Calculated properties

Task: estimate the LDA result for GaMoAs (I4mm).
Answer: energy of formation -0.27 eV/atom

Q: What does PBEsol give for NbTa$_3$N$_4$O$_4$ (Cm)?
A: The energy of formation is -1.96 eV/atom.

Task: estimate the LAK result for Cd$_2$SSe (P6$_3$mc) (remark: doubtful: it includes the strain energy of another functional's geometry).
Answer: energy of formation -0.85 eV/atom

Experimentally, CaSi2 (6-layer polytype, R-3m) has a formation enthalpy of -113.4 kJ/mol (powder, 298 K, Knudsen effusion mass spectrometry and microbalance).
Q: What does RPBE give for EuGe2-type CaSi$_2$?
A: The energy of formation is -0.33 eV/atom.

Measurements on PI3 (P63) find a formation enthalpy of -10.9 kcal/mol (298 K, relative to white phosphorus).
Task: estimate the LDA result for PI$_3$ (P6$_3$) (remark: doubtful: it includes the strain energy of another functional's geometry).
Answer: energy of formation -0.38 eV/atom

Task: estimate the PET-OMat-S (machine-learned potential) result for NbCu$_3$Se$_3$S (R3m).
Answer: energy of formation -0.54 eV/atom

Task: estimate the r2SCAN result for NbSb$_2$O$_6$ (Pbca).
Answer: energy of formation -1.87 eV/atom

Q: What does PBE give for Co2NiSi6 (Cmcm)?
A: The energy of formation is -0.45 eV/atom.

Q: What does MACE-MPA-0 (machine-learned potential) give for Mg$_4$S$_3$Te (P3m1)?
A: The energy of formation is -1.25 eV/atom.

Q: What does PBE give for AlSrGeH (P3m1)?
A: The energy of formation is -0.50 eV/atom.

Task: estimate the PBE result for MoReSe$_4$ (P-6m2) (remark: doubtful: it includes the strain energy of another functional's geometry).
Answer: energy of formation -0.37 eV/atom

Task: estimate the PBEsol result for Co$_5$Ir$_3$Si$_8$ (Cm) (remark: doubtful: it includes the strain energy of another functional's geometry).
Answer: energy of formation -0.65 eV/atom